First-principles data

Task: estimate the RPBE result for orthorhombic perovskite SrZrO3 (space group #62) (remark: doubtful).
Answer: reciprocal of the direction-averaged inverse hole effective mass 3.073 m_0

Task: estimate the PBE+D3(BJ) result for Mo2S3Se (space group #11).
Answer: E_form -0.93 eV per atom

Task: estimate the PBEsol result for Sn2Si3C5 (space group #160).
Answer: electron effective mass 0.31 m_0

Task: estimate the PBEsol result for SrIn2Ag (space group #123) (ε_[100] = +3%, uniaxial).
Answer: lowest optical-branch frequency at the BZ center (negative for an imaginary mode) 68.97 cm-1

Q: What does PET-OMat-S (machine-learned potential) give for LaZrGa2Pb2 (space group #38)?
A: The G_H is 29.66 GPa and the Young's modulus (Voigt–Reuss–Hill average) is 74.98 GPa.

Q: What does Stillinger-Weber (force field) give for Hg5S3Se2 (space group I-4m2)?
A: The G_H is 21.76 GPa, the Young's modulus (Voigt–Reuss–Hill average) is 58.33 GPa, the C11 is 92.98 GPa, the C12 is 40.16 GPa, the C13 is 50.09 GPa and the C33 is 82.53 GPa.

Q: What does PBE give for Na2CuSbO4 (space group #187)?
A: The electronic density of states near the Fermi level (within about 0.2 eV) is 0.242 states/eV per atom.

Q: What does rev-vdW-DF2 give for a sheet of MoS2 (+0.5% biaxial strain in its plane)?
A: The E_vac − E_CBM is 4.33 eV.

Q: What does PBE give for rhombohedral BaTiO3 (space group R3m) (-2.4% biaxial strain in the (0001) plane) (remark: without LO-TO splitting)?
A: The maximum zone-center phonon frequency (no LO-TO splitting) is 547 cm-1.
Experiment gives unstrained BaTiO3 (R3m) a highest zone-centre phonon of 522 cm⁻¹ (single crystal, Raman scattering).

Task: estimate the PBEsol result for SrCaRu2O6 (space group #123).
Answer: cell parameter a 3.890 angstrom, lattice constant c 7.775 angstrom, mass per unit volume 6.011 g/cc, average nearest-neighbour interatomic distance 2.099 angstrom, shortest O–neighbor distance in the first coordination shell 1.929 angstrom and d_max from O to its first coordination shell 1.958 angstrom

Q: What does PBE+D3(BJ) give for InGaSe2 (space group P63mc) (remark: without LO-TO splitting)?
A: The maximum zone-center phonon frequency (no LO-TO splitting) is 266 cm-1.

Q: What does vdW-DF-cx give for hcp Tc (space group P63/mmc)?
A: The electronic density of states near the Fermi level (within about 0.2 eV) is 0.977 states/eV per atom and the mean magnitude of the group velocity on the Fermi surface is 5.201 10⁵ m/s.

Task: estimate the PBE result for YSc2In2N5 (space group #71) ((001) in-plane biaxial strain of +0.8%) (remark: without LO-TO splitting).
Answer: maximum zone-center phonon frequency (no LO-TO splitting) 567 cm-1

Q: What does rev-vdW-DF2 give for WMoS4 (space group P-6m2) (remark: doubtful)?
A: The reciprocal of the direction-averaged inverse hole effective mass is 0.732 m_0.

Q: What does MACE-MPA-0 (machine-learned potential) give for Li2Cd2NP (space group #160) (applied [0001]–[11-20] shear of +1.5%)?
A: The strain-induced change in total energy is 0.342 meV atom⁻¹ and the shear stress σ_s is 0.456 GPa.

Q: What does rev-vdW-DF2 give for Si2O3H2 (space group #148) (remark: doubtful)?
A: The reciprocal of the direction-averaged inverse hole effective mass is 6.651 m_0.